Simulation summary

According to HSE06@PBE, Zr3Ge3N8 [R3] has a calculated smallest direct gap of 2.388 eV.
At the PBE+SOC level, orthorhombic Pb2HgSe2Te [Immm, no. 71] (remark: doubtful) shows a D(E) averaged from about 0.2 eV below to about 0.2 eV above E_F of 0.288 states/eV per atom.
At the DFT (PBEsol) level, orthorhombic SnGeSi2O8 [Cmmm, no. 65] (remark: doubtful: it includes the strain energy of another functional's geometry) shows a formation energy per atom of -2.2 eV/atom.
According to DFT (PBEsol), olivine-type lithium iron arsenate (remark: not the ground state) has a volume per atom of 11 Å³/atom.
According to DFT (PBEsol), tetragonal ZrTiN2 [P4/mmm, no. 123] (under uniaxial strain of -0.5% in the [001] direction) has a volume per atom of 11 Å³/atom.
At the vdW-DF level, palmierite-type strontium orthovanadate (under uniaxial strain of +2.4% in the [0001] direction) shows a calculated electronic band gap of 3.5 eV. Experimentally, unstrained Sr3V2O8 (R-3m) has an optical gap of 3.75 eV (powder, diffuse reflectance edge).
According to DFT (PBEsol), cubic LiMgPtSn [F-43m, no. 216] has a lattice constant a of 6.415 angstrom, a mass density of 8.681 g/cm³ and an average distance from each atom to its closest neighbor of 2.778 angstrom. Measurements on LiMgPtSn (F-43m) find a = 6.368 Å (powder X-ray diffraction).
At the DFT (PBEsol) level, tetragonal Re2WMoO12 [P4mm, no. 99] shows a lattice constant a of 5.316 angstrom, a lattice parameter c of 7.582 angstrom, a mass density of 6.543 g/cm³, an average distance from each atom to its closest neighbor of 1.835 angstrom, a shortest W–neighbor distance in the first coordination shell of 1.824 angstrom and a distance from tungsten to the furthest atom in its first coordination sphere of 1.995 angstrom.
At the r²SCAN+SOC level, hexagonal Lu3Sc5Se [P-62m, no. 189] shows a D(E) averaged from about 0.2 eV below to about 0.2 eV above E_F of 1.064 states/eV per atom.
According to DFT (PBEsol), Ge2C3 [R3m] has a D(E) averaged from about 0.2 eV below to about 0.2 eV above E_F of 0.131 states/eV per atom.
At the DFT (PBEsol) level, rhombohedral Hg4ZnSe5 [R3m, no. 160] (biaxially strained by -1% in the (0001) plane) shows a calculated electronic band gap of 0.0 eV.
According to PBE0@PBE, rhombohedral Na2HCl [R-3m, no. 166] (biaxially strained by -1.6% in the (0001) plane) has a calculated smallest direct gap of 6.010 eV.
According to DFT (PBEsol), tetragonal CaSrTi2O6 [P4mm, no. 99] (remark: doubtful) has a hole eff. mass (directional harmonic avg.) of 1.440 m_0.
At the DFT (PBE) level, tetragonal RbMg2AsSe [I-4m2, no. 119] (with the lattice vectors of RbCd2AsSe) shows a CBM effective mass of 0.13 m_0.
At the PET-MAD-S 1.6 (machine-learned potential) level, orthorhombic Hf2ZrTiN4 [Pmm2, no. 25] shows a volume per atom of 11 Å³/atom.
According to DFT (PBEsol), a sheet of GeTe (remark: without LO-TO splitting) has an ω_max(Γ) of 196 cm-1.
At the PW91 level, cubic perovskite cesium cadmium fluoride shows a CBM effective mass of 0.41 m_0.
At the GFN1-xTB (tight binding) level, rhombohedral Ga7P4As3 [R3, no. 146] (biaxially strained by -0.5% in the (0001) plane) shows an energy difference ΔE with respect to the unstrained lattice of 0.489 meV per atom and a mean in-plane stress (negative in compression) of -0.699 GPa.
At the DFT-LDA level, trigonal SnSi7C4Ge4 [P3m1, no. 156] (biaxially strained by +1.6% in the (0001) plane) shows a D(E) averaged from about 0.4 eV below to about 0.4 eV above E_F of 0.119 states/eV per atom.
According to PET-OMat-S (machine-learned potential), rhombohedral AgTlSe2 [R3m, no. 160] has a volume per atom of 30 Å³/atom. Experiment gives AgTlSe2 (P-31m) a volume of 28.01 Å³/atom (diffraction).
At the DFT (PBEsol) level, CoNi4Si10 [C2/m] (+0.5% biaxial strain in the (001) plane) shows a lattice constant a of 12.65 angstrom, a unit-cell parameter b of 3.821 angstrom, a lattice parameter c of 9.271 angstrom, a mass density of 4.930 g/cm³, an average distance from each atom to its closest neighbor of 2.311 angstrom and a shortest Ni–neighbor distance in the first coordination shell of 2.317 angstrom.
According to DFT (PBEsol), MnP-type iron monophosphide [Pnma, no. 62] (sheared by +1.12% between the [010] and [001] axes) has an average distance from each atom to its closest neighbor of 2.215 angstrom, a shortest Fe–neighbor distance in the first coordination shell of 2.215 angstrom and a distance from iron to the furthest atom in its first coordination sphere of 2.319 angstrom.
According to r2SCAN meta-GGA, Ta2MoZn [Fm-3m] (remark: without LO-TO splitting) has an ω_max(Γ) of 213 cm-1.
According to DFT (PBEsol), monoclinic Ta3VO10 [Pm, no. 6] (6 GPa) has a CBM effective mass of 0.71 m_0.
At the SevenNet-0 (machine-learned potential) level, orthorhombic La2Sc4InGaN8 [Cmmm, no. 65] shows a compression modulus of 184 GPa.
According to PET-OMAD-S (machine-learned potential), monoclinic Sr4Cd4Pb3Te3 [Cm, no. 8] (biaxially strained by -4.5% in the (001) plane) has a volume per atom of 30 Å³/atom.
According to GFN1-xTB (tight binding), monoclinic InAl3P2As2 [Pm, no. 6] (biaxially strained by +0.8% in the (001) plane) has an energy difference ΔE with respect to the unstrained lattice of 1.059 meV per atom and a mean in-plane stress (negative in compression) of 0.910 GPa.
At the DFT (PBE) level, rhombohedral NaLiTaNbO6 [R3, no. 146] (biaxially strained by +3.6% in the (0001) plane) shows a lattice constant a of 5.583 angstrom, a lattice parameter c of 13.72 angstrom, a mass density of 5.380 g/cm³, an average distance from each atom to its closest neighbor of 1.998 angstrom, a shortest Li–neighbor distance in the first coordination shell of 2.192 angstrom and a distance from lithium to the furthest atom in its first coordination sphere of 2.483 angstrom.
According to PET-OMAD-S (machine-learned potential), hexagonal LaZn5 [P6/mmm, no. 191] has a volume per atom of 17 Å³/atom. In experiments on it, the volume is 18.36 Å³/atom (296 K, diffraction).
According to LAK, monoclinic W3Mo2 [C2/m, no. 12] (biaxially strained by -0.8% in the (001) plane) has a D(E) averaged from about 0.2 eV below to about 0.2 eV above E_F of 0.430 states/eV per atom.
At the SevenNet-0 (machine-learned potential) level, rhombohedral Sr4PtO6 [R-3c, no. 167] (under uniaxial strain of +2% in the [1-100] direction) shows a volume per atom of 15 Å³/atom. When unstrained Sr4PtO6 (R-3c) is measured, the volume is 14.81 Å³/atom (diffraction).
At the DFT (PBE) level, hexagonal VMoN2 [P63/mmc, no. 194] (with the lattice vectors of CrMoN2) shows a D(E) averaged from about 0.2 eV below to about 0.2 eV above E_F of 0.299 states/eV per atom.